Relaxed structures from a DFT study of interstitial Ar in Y3Al5O12 (Ia-3d)

They can include metastable forms and reference structures, such as a clean host or a free molecule. Learned potentials proposed many of the starting structures, and made any amorphous part.

A periodic cell (Al40ArO96Y24), relaxed in r2SCAN:
161
Lattice="0 0 -12.0104 0 12.0104 0 12.0104 0 0" pbc="T T T"
Al 0.001 0.009 -12.007
Al 3.011 4.462 -11.985
Al 6.072 5.971 -11.993
Y 3.039 7.495 -11.967
Al 9.052 7.538 -11.991
Y 9.007 10.527 -12.009
Al 6.023 11.998 -12.002
Y 3.035 1.458 -11.935
Al 0.034 6.002 -11.941
Al 3.008 10.519 -11.946
O 11.416 10.243 -11.657
O 5.415 1.766 -11.626
O 0.625 7.794 -11.644
O 6.694 4.168 -11.526
O 7.803 0.379 -11.413
O 4.23 5.603 -11.417
O 10.26 6.379 -11.414
O 1.787 11.646 -11.374
O 9.616 2.642 -10.802
O 2.395 3.322 -10.796
O 8.388 8.668 -10.811
O 3.611 9.359 -10.775
Y 0.024 3.023 -10.503
Al 6.035 2.951 -10.472
Al 0.014 9.03 -10.526
Y 6.023 9.002 -10.514
O 11.645 0.609 -10.229
O 0.424 5.39 -10.162
O 6.364 6.615 -10.219
O 5.646 11.402 -10.217
O 3.382 1.196 -9.614
O 8.601 4.764 -9.62
O 9.363 10.836 -9.627
O 2.616 7.222 -9.518
O 10.733 8.519 -9.476
O 4.807 3.558 -9.367
O 1.217 9.63 -9.384
O 7.235 2.345 -9.336
Y 10.44 6.01 -9.156
Y 7.518 0.006 -9.004
Al 10.511 0.016 -9.017
Al 3.012 2.968 -9.029
Al 9.005 2.996 -9.01
Y 4.497 5.985 -9.038
Al 7.497 5.997 -9.018
Al 3.006 9.014 -8.988
Al 9.002 9.034 -9.034
Y 1.503 12.008 -8.995
Al 4.517 12.003 -8.999
O 10.777 3.59 -8.656
Al 1.46 6.066 -8.744
O 1.205 2.358 -8.631
O 4.803 8.429 -8.649
O 7.231 9.638 -8.647
O 2.656 4.709 -8.503
O 9.393 1.221 -8.385
O 8.623 7.234 -8.442
O 3.376 10.81 -8.399
O 11.975 6.81 -7.996
O 5.638 0.6 -7.784
O 6.398 5.363 -7.802
O 11.641 11.431 -7.792
Y 6.013 3.007 -7.494
Al 11.967 2.951 -7.529
Al 6.015 9.024 -7.525
Y 11.961 9.04 -7.544
O 3.61 2.593 -7.23
O 8.394 3.357 -7.207
O 2.405 8.741 -7.207
O 9.622 9.381 -7.23
O 1.726 6.268 -6.784
O 4.317 6.402 -6.715
O 1.803 0.378 -6.571
O 10.175 5.623 -6.586
O 7.804 11.64 -6.604
O 11.398 1.768 -6.354
O 0.517 4.178 -6.406
O 6.682 7.834 -6.41
O 5.412 10.239 -6.379
Y 2.947 4.524 -6.223
Al 11.944 6.018 -6.2
Al 2.92 7.394 -6.171
Al 6.037 6.022 -6.059
Al 0.008 0 -5.997
Al 6.009 0.013 -6.016
Al 3.027 1.508 -5.973
Y 9.015 1.501 -6.006
Al 8.975 4.495 -5.994
Y 9.013 7.494 -6.037
Y 3.012 10.502 -6.004
Al 9.036 10.52 -6.019
O 6.604 1.774 -5.64
O 5.363 4.217 -5.598
O 11.488 7.777 -5.642
O 0.601 10.239 -5.628
O 4.228 0.363 -5.369
O 7.766 5.632 -5.405
O 10.236 11.643 -5.391
O 9.632 3.379 -4.79
O 3.671 8.546 -4.823
O 8.443 9.394 -4.795
O 2.469 2.696 -4.744
O 2.706 6.24 -4.651
Al 5.978 2.954 -4.496
Y 12.003 3.037 -4.522
Al 0.003 9.015 -4.512
Y 6.182 9.118 -4.546
O 5.693 6.764 -4.284
O 0.391 0.618 -4.209
O 11.754 5.463 -4.242
O 6.411 11.421 -4.216
Al 4.053 7.064 -3.881
O 8.668 1.218 -3.608
O 9.388 7.235 -3.636
O 2.636 10.768 -3.627
O 7.215 3.548 -3.402
O 1.209 8.444 -3.353
O 10.798 9.618 -3.384
O 4.77 2.289 -3.341
Ar 4.069 4.786 -3.139
Al 10.51 6.014 -3.053
Al 7.538 0.013 -2.99
Y 10.514 0.011 -3.004
Al 9.012 3.015 -3.018
Y 7.426 5.999 -2.97
Al 9.036 9 -2.999
Al 1.469 11.931 -3.011
Y 4.553 11.958 -2.97
Al 2.934 2.684 -2.916
Al 2.91 9.137 -2.855
Y 1.446 6.025 -2.827
O 4.797 9.592 -2.662
O 10.828 2.43 -2.642
O 1.297 3.59 -2.632
O 7.252 8.426 -2.625
O 9.379 4.798 -2.438
O 8.662 10.8 -2.401
O 2.614 1.054 -2.339
O 3.33 7.374 -2.33
O 6.397 0.575 -1.777
O 11.612 6.615 -1.778
O 0.348 11.376 -1.791
O 5.949 5.243 -1.628
Al 0.029 3.003 -1.496
Y 6.073 3.026 -1.453
Al 6.012 8.986 -1.502
Y 11.968 9.017 -1.487
O 8.425 2.635 -1.231
O 3.549 3.259 -1.183
O 9.645 8.657 -1.211
O 2.35 9.444 -1.148
O 10.23 0.385 -0.616
O 1.813 5.623 -0.59
O 4.237 11.608 -0.583
O 7.858 6.412 -0.534
O 0.619 1.778 -0.38
O 11.452 4.231 -0.372
O 5.406 7.78 -0.365
O 6.614 10.217 -0.378
Al 9.021 1.512 -0.001
Y 8.998 4.512 -0.027

A periodic cell (Al20ArO48Y12), relaxed in r2SCAN with forces of up to 0.43 eV/Å left:
81
Lattice="6.0052 6.0052 -6.0052 6.0052 6.0052 6.0052 6.0052 -6.0052 -6.0052" pbc="T T T"
O 11.724 0.682 -10.171
Al 10.559 -0.035 -9.03
O 13.215 2.625 -8.599
O 9.399 1.155 -8.421
Al 11.952 3.105 -7.467
O 8.383 3.21 -7.279
O 7.778 -0.408 -6.624
O 6.53 -4.204 -6.407
O 11.469 1.755 -6.421
O 12.627 4.222 -6.315
Al 9.094 4.447 -6.269
Al 8.99 -1.53 -6.026
Y 8.987 1.455 -6.014
Y 15.005 4.496 -6.009
Al 12.029 5.993 -5.988
O 6.579 1.718 -5.702
O 10.225 -0.417 -5.427
O 13.796 6.349 -5.363
O 9.611 3.362 -4.896
O 8.38 -2.65 -4.813
O 14.383 2.683 -4.766
Y 5.983 -3.012 -4.52
Al 5.945 2.832 -4.506
Y 11.999 2.98 -4.487
Ar 7.672 5 -4.275
O 6.378 -0.615 -4.212
O 11.593 5.384 -4.202
O 12.356 0.601 -4.148
O 8.725 1.113 -3.678
O 15.408 4.772 -3.611
O 9.302 7.213 -3.602
O 4.697 2.345 -3.384
O 13.207 8.341 -3.393
O 7.167 2.955 -3.277
Y 10.476 -0.063 -3.08
Al 9.02 -2.952 -3.041
Y 4.489 -0.008 -3.002
Al 7.515 0.006 -3.011
Al 8.982 2.885 -2.952
Al 14.985 3 -3.001
Al 10.442 5.965 -2.992
Y 13.501 5.974 -3
Al 14.994 8.945 -3.016
O 4.744 -2.398 -2.614
O 10.757 2.427 -2.644
O 13.198 3.621 -2.627
O 8.653 -1.216 -2.384
O 2.606 1.241 -2.449
Y 7.482 6.534 -2.415
O 9.285 4.812 -2.271
O 6.403 0.571 -1.775
O 5.691 5.36 -1.773
O 11.603 6.564 -1.799
Y 5.993 2.951 -1.497
Al 11.966 3.026 -1.511
Y 11.985 8.952 -1.526
O 3.599 3.354 -1.226
O 9.563 8.566 -1.194
O 8.436 2.59 -1.147
O 4.33 -0.396 -0.65
O 10.211 0.34 -0.562
O 1.852 -0.309 -0.433
O 11.378 4.214 -0.352
O 7.792 6.385 -0.327
Al 11.994 -0.007 -0.161
Y 3.006 1.479 -0.064
Al 12 5.966 -0.013
Al 9.016 1.467 0.053
Y 9 4.465 0.05
Al 5.985 5.95 0.12
Al 9.056 7.518 0.147
O 5.389 1.749 0.362
O 6.604 4.182 0.397
O 11.458 10.171 0.401
O 10.243 6.346 0.652
O 9.616 2.616 1.247
Al 5.995 2.948 1.494
O 8.601 4.762 2.468
O 4.751 3.531 2.587
Al 7.47 5.955 3.147
O 6.131 5.245 4.085

A periodic cell (Al20ArO48Y12, charge +2), relaxed in r2SCAN with forces of up to 0.47 eV/Å left:
81
Lattice="6.0052 6.0052 -6.0052 6.0052 6.0052 6.0052 6.0052 -6.0052 -6.0052" pbc="T T T"
O 11.674 0.541 -10.261
Al 10.552 -0.047 -9.035
Al 9.087 2.942 -8.99
O 13.169 2.317 -8.626
O 9.46 1.156 -8.384
Al 11.999 2.997 -7.495
O 8.44 3.296 -7.219
O 7.828 -0.412 -6.602
O 6.625 -4.288 -6.423
O 11.449 1.762 -6.363
O 12.581 4.219 -6.346
Al 9.023 -1.561 -5.997
Al 6.032 -0.043 -6.008
Y 9.097 1.441 -6.025
Al 9.027 4.441 -6.017
Y 15.111 4.439 -5.962
Al 6.065 5.929 -6.033
O 6.662 1.745 -5.631
O 10.301 -0.445 -5.454
O 7.812 5.57 -5.423
O 8.402 -2.751 -4.813
O 14.419 2.595 -4.837
O 9.66 3.339 -4.804
Y 6.013 -3.061 -4.534
Al 6.022 2.96 -4.52
Y 12.065 3.021 -4.526
O 12.438 0.517 -4.26
O 6.402 -0.624 -4.245
O 11.723 5.394 -4.223
O 8.69 1.206 -3.667
O 15.402 4.765 -3.665
O 9.408 7.164 -3.63
O 4.766 2.378 -3.445
O 7.23 3.561 -3.384
O 13.338 8.25 -3.295
Y 4.484 -0.051 -3.065
Al 7.412 0.184 -3.07
Y 10.629 0.25 -2.981
Al 9.039 3.008 -3.049
Y 7.524 5.888 -3.041
Al 10.564 5.968 -3.023
Al 8.832 8.749 -2.995
Y 13.572 5.907 -2.901
O 9.265 -1.469 -2.772
O 4.822 -2.433 -2.662
O 10.866 2.428 -2.662
O 13.285 3.573 -2.653
O 2.635 1.153 -2.441
O 9.417 4.762 -2.443
O 8.155 -0.976 -1.95
O 6.263 0.681 -1.851
O 5.672 5.346 -1.803
O 11.668 6.577 -1.78
Y 5.905 3.006 -1.557
Al 12.088 2.985 -1.513
Y 12.147 8.906 -1.454
O 8.547 2.547 -1.314
O 9.615 8.577 -1.277
O 3.605 3.327 -1.241
O 4.201 -0.44 -0.654
O 10.307 0.275 -0.644
O 7.818 6.311 -0.641
O 11.466 4.174 -0.381
Al 5.936 -0.064 -0.077
Y 3.007 1.428 -0.073
Al 9.191 1.472 -0.117
Y 9.091 4.47 -0.088
Al 6.058 5.989 -0.047
Al 9.022 7.449 -0.03
O 5.419 1.684 0.306
O 6.91 3.921 0.253
O 11.439 10.154 0.331
O 7.764 0.642 0.579
O 10.251 6.341 0.577
Al 6.917 2.286 1.028
O 9.624 2.582 1.179
Ar 5.111 3.582 2.137
O 8.679 4.693 2.378
Al 7.553 5.896 2.964
Al 9.017 8.941 2.963
O 6.401 5.291 4.165

A periodic cell (Al20ArO48Y12, charge +3, atomic moments summing to 0.9 μB), relaxed in r2SCAN with forces of up to 0.41 eV/Å left:
81
Lattice="6.0052 6.0052 -6.0052 6.0052 6.0052 6.0052 6.0052 -6.0052 -6.0052" pbc="T T T"
O 11.591 0.674 -10.329
Al 10.518 -0.025 -9.094
O 13.182 2.408 -8.726
O 9.385 1.173 -8.419
O 8.676 4.019 -7.952
Al 11.99 3.001 -7.57
O 8.116 3.382 -6.864
O 7.796 -0.359 -6.644
O 12.596 4.224 -6.454
O 11.39 1.776 -6.439
Al 9.012 -1.495 -6.064
Al 11.991 0.002 -6.133
Al 6.016 0.04 -6.017
Y 9.031 1.427 -5.95
Y 14.966 4.498 -6.049
Al 17.929 5.938 -6.026
Al 9.037 4.646 -5.828
O 6.609 1.783 -5.673
O 10.243 -0.372 -5.438
O 7.772 5.767 -5.416
O 13.799 6.395 -5.435
O 8.358 -2.631 -4.872
O 14.424 2.641 -4.813
O 9.637 3.358 -4.841
Y 6.054 -2.978 -4.605
Al 6.012 3.002 -4.552
Y 11.983 3.034 -4.578
O 11.654 5.423 -4.257
O 6.362 -0.61 -4.244
O 12.301 0.868 -3.994
O 8.646 1.187 -3.674
O 15.376 4.799 -3.669
O 9.378 7.267 -3.67
O 7.239 3.639 -3.469
O 4.815 2.402 -3.408
O 13.274 8.453 -3.408
Al 15.117 8.686 -3.264
Al 8.967 -2.996 -3.052
Y 10.478 -0.083 -3.069
Al 8.978 2.984 -3.099
Y 7.482 6.073 -3.089
Al 10.516 6.067 -3.087
Al 7.51 -0.014 -3.045
Y 4.577 0.116 -2.993
Y 13.495 5.958 -3.025
O 4.738 -2.439 -2.766
O 13.237 3.607 -2.703
O 10.719 2.521 -2.649
O 8.612 -1.244 -2.451
O 9.359 4.843 -2.548
O 2.746 1.269 -2.353
O 5.652 5.419 -1.887
O 6.386 0.618 -1.834
O 11.623 6.614 -1.829
Y 6.025 3.044 -1.562
Al 11.953 3.146 -1.613
Y 11.829 8.945 -1.542
O 8.36 2.637 -1.332
O 3.652 3.423 -1.265
O 9.567 8.62 -1.266
O 12.626 1.73 -0.761
O 10.19 0.355 -0.678
O 4.252 -0.36 -0.582
O 7.785 6.371 -0.644
O 11.433 4.267 -0.41
Y 9.141 4.522 -0.392
Al 8.97 1.495 -0.135
Al 6.035 0.013 -0.031
Y 3.144 1.567 -0.011
Al 8.99 7.506 -0.01
O 5.436 1.801 0.321
O 6.549 4.254 0.297
O 11.359 10.198 0.339
O 10.224 6.368 0.57
O 9.599 2.694 1.037
Al 6.015 3.024 1.446
Ar 8.228 5.112 2.006
O 4.766 3.592 2.566
Al 9.059 9.052 2.947
Al 7.085 6.83 3.624
O 6.338 5.362 4.236

A periodic cell (Al20ArO48Y12, charge +1, atomic moments summing to 0.9 μB), relaxed in r2SCAN:
81
Lattice="6.0052 6.0052 -6.0052 6.0052 6.0052 6.0052 6.0052 -6.0052 -6.0052" pbc="T T T"
Ar 11.253 1.101 -10.048
O 13.24 2.437 -8.684
Al 10.241 -0.685 -8.473
O 9.385 0.896 -8.2
Al 12.014 3.019 -7.531
O 9.672 -2.225 -7.404
O 8.446 3.403 -7.262
O 7.72 -0.326 -6.497
O 11.434 1.83 -6.373
O 12.591 4.267 -6.408
O 6.578 -4.182 -6.312
Al 9.008 -1.386 -5.979
Y 9.007 1.547 -6.011
Al 8.995 4.535 -6.015
Y 14.957 4.538 -6.039
O 6.57 1.913 -5.622
O 10.253 -0.316 -5.375
O 7.712 5.666 -5.432
O 13.759 6.44 -5.438
O 8.469 -2.59 -4.836
O 14.35 2.603 -4.837
O 9.635 3.425 -4.808
Y 6.214 -2.579 -4.525
Y 11.987 3.065 -4.519
Al 5.961 3.174 -4.458
O 6.383 -0.437 -4.195
O 12.394 0.687 -4.226
O 11.618 5.454 -4.245
O 15.122 4.744 -3.743
O 8.699 1.221 -3.623
O 5.52 4.774 -3.648
O 9.337 7.218 -3.639
O 4.746 2.37 -3.366
O 7.357 3.471 -3.355
O 13.25 8.431 -3.357
Y 10.506 -0.005 -3.076
Al 14.913 2.992 -3.1
Y 4.511 0.121 -2.994
Al 7.534 0.097 -2.968
Al 9.071 2.988 -3.005
Al 10.501 6.041 -3.019
Y 13.482 6.078 -3.04
Al 9.027 9.004 -2.989
Y 7.525 5.9 -2.944
O 4.81 -2.365 -2.684
O 10.801 2.396 -2.633
O 13.177 3.598 -2.611
O 8.623 -1.189 -2.433
O 9.4 4.813 -2.4
O 2.605 1.303 -2.332
O 6.382 0.662 -1.767
O 11.619 6.673 -1.805
O 5.775 5.415 -1.592
Y 6.124 2.999 -1.492
Al 11.97 3.024 -1.484
Y 12 8.994 -1.519
O 8.441 2.666 -1.221
O 9.608 8.664 -1.236
O 4.178 -0.308 -0.607
O 10.241 0.431 -0.59
O 7.838 6.393 -0.616
O 11.394 4.292 -0.384
Al 5.982 0.037 -0.01
Y 2.978 1.523 0.014
Al 8.988 1.547 0.002
Y 9.032 4.546 0
Al 11.989 6.152 -0.008
Al 9.027 7.532 -0.028
Al 6.076 6.071 0.068
O 11.37 10.293 0.191
O 5.341 1.857 0.342
O 6.679 4.235 0.436
O 10.237 6.425 0.604
O 9.485 2.711 1.228
Al 6.016 3.022 1.504
O 8.678 4.906 2.393
O 4.783 3.604 2.624
Al 7.535 6.101 2.948
Al 8.991 3.156 2.967
O 6.407 5.414 4.091
Al 6.043 5.985 5.727

A periodic cell (Al20ArO48Y12, charge +4, net moment 2 μB), relaxed in HSE06 with forces of up to 0.11 eV/Å left:
81
Lattice="6.0052 6.0052 -6.0052 6.0052 6.0052 6.0052 6.0052 -6.0052 -6.0052" pbc="T T T"
Ar 11.016 1.039 -9.666
O 13.212 2.423 -8.673
Al 10.118 -0.887 -8.192
O 9.108 0.519 -7.804
Al 11.983 3.022 -7.536
O 8.445 3.396 -7.271
O 9.635 -2.343 -7.231
O 7.753 -0.394 -6.391
O 11.375 1.804 -6.42
O 12.589 4.256 -6.412
O 6.589 -4.019 -6.306
Y 14.864 4.529 -6.103
Al 9.009 4.568 -6.047
Y 9.005 1.578 -5.874
Al 9.05 -1.433 -5.816
O 6.625 1.819 -5.689
O 7.776 5.781 -5.498
O 13.807 6.429 -5.444
O 10.274 -0.315 -5.332
O 14.34 2.642 -4.86
O 5.7 5.083 -4.946
O 9.604 3.464 -4.8
O 8.436 -2.612 -4.737
Y 6.142 -2.625 -4.504
Y 11.96 3.038 -4.545
Al 6.065 2.765 -4.358
O 11.602 5.438 -4.278
O 6.376 -0.456 -4.206
O 12.367 0.703 -4.239
O 15.347 4.703 -3.688
O 8.663 1.248 -3.596
O 9.354 7.232 -3.614
O 7.263 3.56 -3.378
O 13.299 8.442 -3.373
O 4.782 2.396 -3.248
Y 13.469 6.039 -3.22
Al 14.892 2.965 -3.131
Y 10.509 0.009 -3.048
Y 4.501 0.104 -2.959
Al 7.533 0.058 -2.963
Al 9.053 3.04 -2.997
Al 10.511 6.041 -3.034
Al 9.032 9.001 -2.971
Y 7.555 5.973 -2.941
O 4.771 -2.326 -2.671
O 13.194 3.686 -2.68
O 10.809 2.438 -2.636
O 8.648 -1.184 -2.408
O 9.378 4.842 -2.397
O 2.584 1.322 -2.344
O 11.697 6.657 -1.858
O 6.394 0.647 -1.77
O 5.761 5.278 -1.738
Y 12.057 8.951 -1.583
Al 11.981 3.147 -1.529
Y 6.204 2.962 -1.421
O 8.459 2.677 -1.221
O 9.652 8.691 -1.219
O 7.802 6.411 -0.654
O 4.194 -0.284 -0.643
O 10.287 0.406 -0.57
Al 12.132 0.289 -0.353
O 11.384 4.347 -0.388
Al 5.969 0.028 -0.029
Y 3.079 1.586 0.025
Al 9.047 1.563 0.001
Y 9.028 4.579 -0.026
Al 6.056 6.047 0.025
Al 11.929 6.114 -0.049
Al 9 7.55 -0.049
O 5.39 1.845 0.373
O 6.682 4.25 0.415
O 11.288 9.987 0.475
O 10.228 6.477 0.597
O 9.535 2.759 1.219
Al 6.037 3.046 1.505
O 8.653 4.978 2.351
O 4.824 3.615 2.644
Al 8.953 3.316 2.925
Al 7.503 6.139 2.942
O 6.398 5.434 4.144

A periodic cell (Al20ArO48Y12, charge +3, net moment 1 μB), relaxed in HSE06 with forces of up to 0.17 eV/Å left:
81
Lattice="6.0052 6.0052 -6.0052 6.0052 6.0052 6.0052 6.0052 -6.0052 -6.0052" pbc="T T T"
Ar 11.239 0.74 -10.081
Al 8.987 3.072 -8.871
O 13.264 2.326 -8.676
Al 10.12 -0.668 -8.2
O 9.305 0.923 -8.106
Al 12.024 2.923 -7.535
O 9.696 -2.309 -7.316
O 8.438 3.364 -7.168
O 7.735 -0.49 -6.529
O 11.422 1.754 -6.375
O 12.617 4.168 -6.424
O 6.683 -4.278 -6.338
Al 6.015 0.134 -6.009
Al 9.037 4.502 -5.96
Y 15.031 4.455 -6.038
Al 12.026 5.95 -6.041
Al 9.032 -1.506 -5.886
Y 9.012 1.534 -5.916
O 6.638 1.822 -5.628
O 13.828 6.315 -5.496
O 10.238 -0.347 -5.421
O 7.791 5.651 -5.386
O 14.453 2.574 -4.856
O 8.533 -2.715 -4.781
O 9.653 3.377 -4.759
Y 6.313 -2.709 -4.486
Y 12.023 2.994 -4.539
Al 6.048 3.056 -4.499
O 6.418 -0.524 -4.195
O 12.422 0.611 -4.243
O 11.66 5.383 -4.246
O 15.364 4.729 -3.655
O 8.696 1.203 -3.579
O 9.423 7.156 -3.598
O 4.836 2.408 -3.373
O 7.284 3.629 -3.379
O 13.263 8.387 -3.334
Y 10.549 -0.044 -3.055
Y 13.513 6.038 -3.148
Y 4.548 0.018 -3.003
Al 7.56 0.018 -2.957
Al 9.075 2.99 -2.982
Al 10.578 5.975 -2.982
Al 9.093 8.939 -2.972
Y 7.639 5.919 -2.915
O 4.81 -2.52 -2.72
O 13.277 3.521 -2.718
O 10.842 2.367 -2.609
O 8.661 -1.257 -2.436
O 2.697 1.235 -2.384
O 9.457 4.771 -2.315
O 6.387 0.595 -1.787
O 5.778 5.329 -1.757
O 11.716 6.653 -1.813
Al 12.139 2.89 -1.553
Y 6.112 2.928 -1.503
Y 12.029 8.973 -1.515
O 8.374 2.622 -1.247
O 9.685 8.609 -1.223
O 10.291 0.297 -0.679
O 4.223 -0.391 -0.623
O 7.833 6.359 -0.623
O 11.898 4.328 -0.496
Al 9.034 1.424 -0.166
Y 3.061 1.444 0.009
Al 6.061 6.021 0.014
Al 9.073 7.463 -0.039
Y 8.873 4.489 0.057
O 5.404 1.784 0.347
O 11.489 10.271 0.341
O 6.639 4.202 0.401
O 10.354 2.856 0.536
O 10.258 6.292 0.567
O 9.203 2.461 1.329
Al 6.034 2.968 1.507
O 8.713 4.797 2.409
O 4.829 3.58 2.634
Al 7.581 6.037 2.936
Al 9.003 8.956 2.881
O 6.461 5.342 4.088
Al 6.137 5.915 5.724

A periodic cell (Al20ArO48Y12, charge +2), relaxed in HSE06 with forces of up to 0.19 eV/Å left:
81
Lattice="6.0052 6.0052 -6.0052 6.0052 6.0052 6.0052 6.0052 -6.0052 -6.0052" pbc="T T T"
Ar 11.272 0.692 -10.089
Al 8.997 3.024 -8.847
O 13.266 2.32 -8.692
Al 10.114 -0.632 -8.178
O 9.355 0.999 -8.158
Al 12.031 2.914 -7.546
O 9.694 -2.294 -7.302
O 8.432 3.37 -7.159
O 7.839 -0.362 -6.502
O 6.66 -4.254 -6.36
O 11.46 1.743 -6.372
O 12.612 4.165 -6.436
Al 6.057 0.034 -6.05
Al 9.038 4.511 -5.963
Y 15.026 4.456 -6.045
Al 12.027 5.952 -6.05
Al 9.025 -1.462 -5.879
Y 9.003 1.511 -5.94
O 6.614 1.808 -5.632
O 13.82 6.293 -5.52
O 10.292 -0.357 -5.404
O 7.79 5.669 -5.402
O 8.511 -2.696 -4.795
O 14.448 2.595 -4.839
O 9.658 3.385 -4.769
Y 6.268 -2.715 -4.531
Al 6.04 3.04 -4.504
Y 12.032 2.991 -4.534
O 11.674 5.388 -4.255
O 6.429 -0.553 -4.198
O 12.453 0.613 -4.237
O 8.698 1.196 -3.592
O 15.356 4.746 -3.629
O 9.425 7.166 -3.616
O 4.83 2.432 -3.353
O 7.281 3.625 -3.391
O 13.222 8.378 -3.293
Y 10.559 -0.04 -3.066
Y 13.52 6.054 -3.123
Y 4.562 0.032 -3.024
Al 7.562 0.011 -2.97
Al 9.073 2.984 -3.007
Al 10.576 5.975 -3.008
Al 9.08 8.948 -2.987
Y 7.645 5.929 -2.904
O 4.817 -2.524 -2.723
O 13.256 3.556 -2.681
O 10.837 2.366 -2.636
O 8.665 -1.255 -2.434
O 2.7 1.236 -2.386
O 9.446 4.773 -2.366
O 6.393 0.601 -1.798
O 11.706 6.625 -1.824
O 5.781 5.33 -1.748
Y 6.139 2.95 -1.493
Al 12.06 2.986 -1.518
Y 12.008 8.947 -1.5
O 8.4 2.617 -1.259
O 9.667 8.609 -1.225
O 10.286 0.282 -0.693
O 4.224 -0.376 -0.623
O 7.871 6.341 -0.622
O 11.599 4.294 -0.451
Al 9.031 1.415 -0.16
Y 3.054 1.472 -0.009
Y 9.04 4.478 0.015
Al 6.104 6 0.029
Al 9.076 7.471 -0.018
O 5.413 1.798 0.342
O 11.485 10.271 0.341
O 6.695 4.194 0.404
O 10.27 2.706 0.625
O 10.272 6.341 0.605
O 9.113 2.361 1.408
Al 6.047 2.982 1.51
O 8.742 4.78 2.409
O 4.82 3.584 2.628
Al 7.601 6.015 2.935
Al 8.991 8.978 2.91
O 6.467 5.335 4.085
Al 6.134 5.928 5.71

A periodic cell (Al20ArO48Y12, charge +1, net moment 1 μB), relaxed in HSE06 with forces of up to 0.11 eV/Å left:
81
Lattice="6.0052 6.0052 -6.0052 6.0052 6.0052 6.0052 6.0052 -6.0052 -6.0052" pbc="T T T"
Ar 11.243 1.107 -10.05
O 13.237 2.439 -8.688
Al 10.235 -0.683 -8.466
O 9.377 0.89 -8.194
Al 12.013 3.021 -7.532
O 9.672 -2.224 -7.4
O 8.447 3.4 -7.26
O 7.721 -0.323 -6.492
O 11.436 1.833 -6.373
O 12.593 4.263 -6.404
O 6.579 -4.181 -6.311
Al 9.007 -1.385 -5.978
Y 9.008 1.545 -6.014
Al 8.997 4.532 -6.017
Y 14.961 4.539 -6.034
O 6.57 1.914 -5.626
O 10.249 -0.312 -5.375
O 7.717 5.668 -5.434
O 13.764 6.436 -5.439
O 8.466 -2.594 -4.84
O 14.353 2.606 -4.839
O 9.634 3.419 -4.813
Y 6.22 -2.576 -4.524
Y 11.987 3.062 -4.52
Al 5.967 3.172 -4.457
O 6.38 -0.442 -4.189
O 12.391 0.683 -4.23
O 11.621 5.453 -4.242
O 15.12 4.745 -3.737
O 5.519 4.787 -3.654
O 8.7 1.217 -3.623
O 9.334 7.214 -3.636
O 4.752 2.376 -3.362
O 13.247 8.431 -3.352
O 7.355 3.478 -3.346
Y 10.504 -0.005 -3.082
Al 14.912 2.994 -3.1
Y 4.511 0.128 -2.996
Al 7.535 0.096 -2.966
Al 9.069 2.987 -3.007
Al 10.504 6.041 -3.019
Y 13.482 6.078 -3.043
Al 9.027 9.005 -2.987
Y 7.534 5.899 -2.939
O 4.813 -2.363 -2.689
O 10.801 2.396 -2.638
O 13.171 3.595 -2.616
O 8.629 -1.184 -2.43
O 9.397 4.817 -2.399
O 2.609 1.303 -2.333
O 6.379 0.663 -1.77
O 11.624 6.674 -1.807
O 5.78 5.406 -1.604
Y 6.128 2.994 -1.488
Al 11.969 3.022 -1.485
Y 11.995 8.994 -1.516
O 8.44 2.67 -1.217
O 9.607 8.668 -1.232
O 4.176 -0.305 -0.606
O 10.239 0.427 -0.591
O 7.843 6.387 -0.619
O 11.394 4.285 -0.378
Al 5.983 0.036 -0.009
Y 2.975 1.517 0.019
Al 8.989 1.547 0.001
Y 9.034 4.544 0.003
Al 11.989 6.151 -0.008
Al 9.026 7.531 -0.028
Al 6.075 6.067 0.06
O 11.375 10.292 0.197
O 5.34 1.859 0.34
O 6.68 4.229 0.431
O 10.236 6.422 0.603
O 9.478 2.715 1.227
Al 6.016 3.022 1.504
O 8.682 4.914 2.393
O 4.785 3.604 2.627
Al 7.534 6.105 2.946
Al 8.988 3.163 2.966
O 6.402 5.419 4.086
Al 6.043 5.983 5.723
